We ran r2SCANh on NbSe3 in P21/m and found that its lattice constant a is 10.316 Å, its lattice constant b is 3.506 Å, its lattice constant c is 15.833 Å and its cell angle β is 109.23 degrees. We ran AM05 on chalcopyrite zinc germanium arsenide and found that its lattice constant a is 5.664 Å and its lattice constant c is 11.196 Å. As measured, it has a = 5.672, c = 11.153 Å (chalcopyrite, 298 K). When fergusonite lanthanum niobate in C2/c is calculated with r2SCAN meta-GGA, the lattice constant a is 7.401 Å, the lattice constant b is 11.563 Å, the lattice constant c is 5.241 Å and the cell angle β is 131.53 degrees. In experiments on LaNbO4 (C2/c), a = 7.358, b = 11.538, c = 5.213 Å (single crystal, single-crystal X-ray diffraction, on the paper's own axes). We ran optB86b-vdW on thallium bismuth sulfide (TlBiS2) in R-3m and found that its lattice constant a is 4.116 Å and its lattice constant c is 22.019 Å. Measurements on TlBiS2 (R-3m) find a = 4.104, c = 21.93 Å (X-ray diffraction). We ran r2SCAN+D3 on LiCa3OsO6 in R-3c and found that its lattice constant a is 9.212 Å and its lattice constant c is 10.698 Å. In experiments on it, a = 9.274, c = 10.78 Å (290 K, diffraction). When cotunnite (lead chloride) is calculated with HSE06 hybrid DFT, the lattice constant a is 7.767 Å, the lattice constant b is 4.555 Å and the lattice constant c is 9.400 Å. In experiments on it, a = 7.608, b = 4.525, c = 9.03 Å (on the paper's own axes). When monoclinic TlGaSe2 in C2/c is calculated with r2SCAN0, the lattice constant a is 10.839 Å, the lattice constant b is 10.795 Å, the lattice constant c is 15.832 Å and the cell angle β is 99.73 degrees. As measured, it has a = 10.772, b = 10.771, c = 15.636 Å (monoclinic layered, literature crystal structure, on the paper's own axes). When FeOCl in Pmmn is calculated with r2SCAN+D4, the lattice constant a is 3.319 Å, the lattice constant b is 3.724 Å and the lattice constant c is 7.919 Å. Measurements on it find a = 3.79 Å (on the paper's own axes). When NiYC2 in Amm2 is calculated with r2SCAN meta-GGA, the lattice constant a is 3.613 Å, the lattice constant b is 4.484 Å and the lattice constant c is 5.979 Å. In experiments on it, a = 3.573, b = 4.508, c = 6.035 Å (orthorhombic CeNiC2-type, Amm2 setting, powder XRD, on the paper's own axes). When zircon-type lutetium phosphate is calculated with B3LYP, the lattice constant a is 6.867 Å and the lattice constant c is 6.000 Å. As measured, it has a = 6.792, c = 5.955 Å (zircon). When xenotime erbium phosphate is calculated with vdW-DF2, the lattice constant a is 6.965 Å and the lattice constant c is 6.131 Å. As measured, it has a = 6.863, c = 6.007 Å (zircon). When AuCdCsS2 in Cmme is calculated with vdW-DF3-opt2, the lattice constant a is 6.554 Å, the lattice constant b is 13.809 Å and the lattice constant c is 6.114 Å. Measurements on it find a = 6.583, b = 14.055, c = 6.037 Å (diffraction, on the paper's own axes). When barite-type potassium perchlorate is calculated with r2SCAN+D3, the lattice constant a is 8.708 Å, the lattice constant b is 5.581 Å and the lattice constant c is 7.170 Å. Measurements on it find a = 8.82 Å (oP24, on the paper's own axes). When Cs2In2Te6O16 in P-1 is calculated with GGA-PBE, the lattice constant a is 5.891 Å, the lattice constant b is 8.042 Å, the lattice constant c is 11.437 Å, the cell angle α is 78.92 degrees, the cell angle β is 89.68 degrees and the cell angle γ is 71.42 degrees. We ran vdW-DF3-opt2 on Ruddlesden-Popper strontium orthotitanate in I4/mmm and found that its lattice constant a is 3.884 Å and its lattice constant c is 12.572 Å. As measured, Sr2TiO4 (I4/mmm) has a = 3.89, c = 12.7 Å (Ruddlesden-Popper). When Pt2Nd in Fd-3m is calculated with r2SCANh, the lattice constant a is 7.739 Å. Experiment gives it a = 7.694 Å (C15 Cu2Mg type). When orthorhombic rhodium germanide is calculated with HSEsol, the lattice constant a is 5.628 Å, the lattice constant b is 3.206 Å and the lattice constant c is 6.418 Å. Experiment gives it a = 5.704, b = 3.215, c = 6.504 Å (orthorhombic MnP-type, Pnma setting, single crystal X-ray diffraction, on the paper's own axes). We ran r2SCANh on CaF2 in Fm-3m and found that its lattice constant a is 5.433 Å. Measurements on it find a = 5.462 Å (X-ray powder diffraction standard). We ran AM05 on tetravanadium heptoxide (V4O7) in P-1 and found that its lattice constant a is 5.380 Å, its lattice constant b is 6.646 Å, its lattice constant c is 7.052 Å, its cell angle α is 63.93 degrees, its cell angle β is 69.08 degrees and its cell angle γ is 73.37 degrees. Measurements on it find a = 5.504 Å (four-circle X-ray diffraction, on the paper's own axes). We ran GGA-PBE on downeyite (selenium dioxide) and found that its lattice constant a is 8.782 Å and its lattice constant c is 5.211 Å. When SeO2 (P42/mbc) is measured, a = 8.35 Å (tetragonal). When CsCl-type CdTm is calculated with rev-vdW-DF2, the lattice constant a is 3.658 Å. In the lab, it shows a = 3.645 Å (diffraction). We ran LAK on CsAg5Te3 in P42/mnm and found that its lattice constant a is 15.204 Å and its lattice constant c is 4.743 Å. Measurements on it find a = 14.67, c = 4.6 Å. We ran vdW-DF-cx on IrSe2 in Pnma and found that its lattice constant a is 21.004 Å, its lattice constant b is 3.765 Å and its lattice constant c is 5.954 Å. In experiments on IrSe2 (Pnma), a = 20.94, b = 3.74, c = 5.93 Å (diffraction, on the paper's own axes). We ran r2SCAN meta-GGA on CsSbSe2 in P21/c and found that its lattice constant a is 7.853 Å, its lattice constant b is 10.291 Å, its lattice constant c is 7.496 Å and its cell angle β is 102.22 degrees.